Crystal & Symmetry & System & observed & Theory & Remark & Result \\
\hline
Fe2RhNiMg4Sb4 & I222, orthorhombic & - & - & DFT (r2SCAN) & doubtful: it includes the strain energy of another functional's geometry & formation energy per atom -0.3 eV/atom \\
NpO2F2 & R-3m, rhombohedral & +1% [11-20] uniaxial strain & - & rVV10 & without LO-TO splitting & highest Γ-point phonon frequency 914 cm⁻¹ \\
Ga4In3P5As2 & R3m & +3% biaxial strain in the (0001) plane & - & hybrid DFT (HSE06) & - & computed band gap 0.9 eV \\
C22H8NiO6S12 & P21/c, monoclinic & - & - & r2SCAN+D3(BJ) & doubtful: the result may have an error that comes from the set-up or the analysis & conduction-band effective mass 2.13 m₀ \\
Ga4NAs2P & R3m, rhombohedral & under 5 GPa pressure & - & mBEEF & - & computed band gap 0.0 eV \\
SnZnV4C2 & P-6m2, hexagonal & - & - & PET-OMat-S (machine-learned potential) & - & K0 144 GPa \\
SnClI & Pnma, orthorhombic & +1% [010] uniaxial strain & - & LAK & - & computed band gap 2.9 eV \\
Sc2CoO & R-3m, rhombohedral & - & - & DFT (r2SCAN) & - & average volume per atom 14 A^3/atom \\
Bi2CoZr3Hf3 & P-62m, hexagonal & under biaxial strain of +1% in the (0001) plane & - & PET-MAD-S 1.6 (machine-learned potential) & - & strain energy 2.599 meV atom⁻¹; ⟨σ∥⟩ (tension positive) 1.893 GPa \\
MoHfN2 & P-6m2, hexagonal & under biaxial strain of -1.5% in the (10-10) plane & - & DFT (r2SCAN) & - & average volume per atom 11 A^3/atom \\
C12H16CdN2S8 & C2/m, monoclinic & under biaxial strain of -1.6% in the (010) plane & - & DFT-LDA & doubtful & direction-averaged hole mass mh (harmonic mean) 2.947 m₀ \\
RhFeBaO6 & P312, trigonal & under 1.5 GPa pressure & - & DFT (r2SCAN) & doubtful & average volume per atom 14 A^3/atom \\
C14H20MnN2O10 & P-1, triclinic & - & a = 5.419, b = 9.05, c = 10.044 Å (single crystal, 295 K, single-crystal diffraction, on the paper's own axes) & r2SCAN+D3(BJ) & doubtful: two programs disagree under rVV10 & length of lattice vector b 8.612 Å \\
NbPt2SSe5 & P3m1 & at 1 GPa & - & GFN1-xTB (tight binding) & - & average volume per atom 18 A^3/atom \\
Ga4NP2As & P3m1, trigonal & P3m1 ordered phase, 20% dissimilar pairs & - & DFT (PBEsol) & - & average volume per atom 18 A^3/atom \\
Co6VGe & P4/mmm, tetragonal & ε_biax = -1.5% in the (001) plane, all other strains zero & - & DFT (PBEsol) & - & magnetization M 0.5 μB per atom \\
SnZn2GeAs4 & Ama2, orthorhombic & - & - & hybrid DFT (HSE06) & doubtful: it includes the strain energy of another functional's geometry & formation energy per atom -0.2 eV/atom \\
Al4AuCo3 & P3m1, trigonal & - & - & PBEsol+DMFT & - & max. long-lived d moment (PM state) 0.702 Bohr magnetons; largest equal-time local magnetic moment of any d shell 1.559 Bohr magnetons; m*/m_band 1.998 \\
HgMg5Se4Te2 & P3m1 & - & - & PBEsol+D3 & - & direction-averaged hole mass mh (harmonic mean) 0.402 m₀ \\
C7H4Cl2O & P21, monoclinic & ε_biax = +3% in the (001) plane, all other strains zero & - & r2SCAN+D3(BJ) & doubtful & direction-averaged hole mass mh (harmonic mean) 3.079 m₀ \\
Cu5AuAg2 & Amm2, orthorhombic & under 15 GPa pressure & - & r2SCAN+D3(BJ) & - & electronic DOS in a window of about ±0.2 eV centered on the Fermi energy 0.256 states/eV per atom \\
Sn5Ge3O8 & P4mm, tetragonal & P4mm ordered phase, 50% dissimilar pairs & - & HSE06@PBE & - & computed Eg (direct) 1.986 eV \\
NiPtCu4 & Pm, monoclinic & - & - & HSEsol & - & computed band gap 0.0 eV \\
GaHf2C & R3m, rhombohedral & under 2 GPa pressure & - & DFT (PBEsol) & - & ⟨vF⟩ 5.837 10⁵ m/s \\